## Y2Zr2BiSb (space group Cmcm)
r2SCAN results
volume: 26.0 Å^3/atom

## P2O5 (space group C2/c)
MACE-MPA-0 (machine-learned potential) results
remark: doubtful: it relaxed to a cell whose proportions differ from the given one's by over 8%
volume: 11.1 Å^3/atom
measured: P2O5 (Pnma): volume 11.50 Å³/atom (233 K, diffraction)

## Cd3GeS3Te (space group Amm2)
r2SCAN results
volume: 26.4 Å^3/atom

## Zr4Mo3 (space group C2/m)
EAM (force field) results
volume: 19.1 Å^3/atom

## ZrTa2C3 (space group I4/mmm), uniaxially strained by -2.4% along [100]
r2SCAN results
volume: 11.6 Å^3/atom

## F (space group I4/mmm)
r2SCAN+rVV10 results
remark: doubtful
volume: 10.2 Å^3/atom

## Zr2PdAuGa2 (space group P-3m1), ordered P-3m1 structure with 25% unlike-atom pairs
PBEsol results
volume: 17.2 Å^3/atom

## UAu2Si2 (space group I4/mmm)
PBEsol results
volume: 17.8 Å^3/atom

## AuAlS2 (space group P42/m)
WC results
remark: doubtful: it relaxed to a cell whose proportions differ from the given one's by over 8%
volume: 23.6 Å^3/atom

## antiperovskite Ca3SnO (space group Pm-3m)
HSE06 results
volume: 22.6 Å^3/atom
measured: volume 22.59 Å³/atom (diffraction)

## ferroelectric perovskite CdTiO3 (space group Pna21)
PET-OMat-S (machine-learned potential) results
volume: 11.5 Å^3/atom
measured: volume 11.03 Å³/atom (diffraction)

## Ti2WPt3 (space group P3m1), at 3 GPa
PBEsol results
volume: 15.1 Å^3/atom

## SnPt2S2Se4 (space group P3m1), uniaxially strained by -0.75% along [0001]
r2SCAN+D3(BJ) results
volume: 21.7 Å^3/atom

## ordered InTa0.5Nb0.5O4 (space group P2), (010) plane strained biaxially by +2.4%
PET-MAD-S 1.6 (machine-learned potential) results
volume: 12.3 Å^3/atom

## SbNO (space group I212121), uniaxially strained by -1.5% along [001]
LDA results
volume: 19.2 Å^3/atom

## Ga4Al3PAs6 (space group R3m)
GFN1-xTB (tight binding) results
volume: 22.8 Å^3/atom

## GeAs4S7 (space group P-3m1)
LDA results
volume: 19.0 Å^3/atom

## SnS (space group Imm2), uniaxially strained by +2% along [001]
optB88-vdW results
volume: 25.9 Å^3/atom
measured: unstrained SnS (Pnma): volume 24.31 Å³/atom (diffraction)

## V2Ga (space group Cmcm)
LDA results
volume: 12.9 Å^3/atom

## Zr3Nb3Ir2 (space group Pmm2)
r2SCAN+D3(BJ)-ATM+SOC results
volume: 18.1 Å^3/atom

## AlSb (space group F-43m)
SCAN results
volume: 29.4 Å^3/atom
measured: volume 28.86 Å³/atom (diffraction)

## t-HfO2, uniaxially strained by +1.6% along [110]
HSE06 results
volume: 11.0 Å^3/atom
measured: unstrained HfO2 (P21/c): volume 11.53 Å³/atom (diffraction)

## HfMoN2 (space group P-6m2)
PET-MAD-S 1.6 (machine-learned potential) results
volume: 10.9 Å^3/atom

## SrCu4Sn2 (space group I4/mcm), (001) plane strained biaxially by +2.4%
PET-MAD-S 1.6 (machine-learned potential) results
volume: 19.2 Å^3/atom

## ordered Mg0.1Hg0.1Zn0.8Se0.6Te0.4 (space group C2)
PET-OMat-S (machine-learned potential) results
volume: 27.0 Å^3/atom

## C8H7IO2Ru (space group P-1)
r2SCAN+rVV10 results
volume: 12.4 Å^3/atom
measured: volume 13.41 Å³/atom (298 K, diffraction)

## Rb2Na2AuBr2Cl (space group P2/m)
LDA results
volume: 31.0 Å^3/atom

## Cu2Te3 (space group R-3m)
LDA results
volume: 21.7 Å^3/atom

## hcp Ta (space group P63/mmc)
LDA results
volume: 17.6 Å^3/atom
measured: Ta (P-421m): volume 18.41 Å³/atom (diffraction)

## ordered CoS0.25Se0.75 (space group Pmn21)
PET-OMat-S (machine-learned potential) results
volume: 15.9 Å^3/atom

## BaLaFeAsO6 (space group Cm)
PBEsol results
volume: 12.2 Å^3/atom

## WHf2Si2C5 (space group R3m)
PET-OMAD-S (machine-learned potential) results
volume: 13.0 Å^3/atom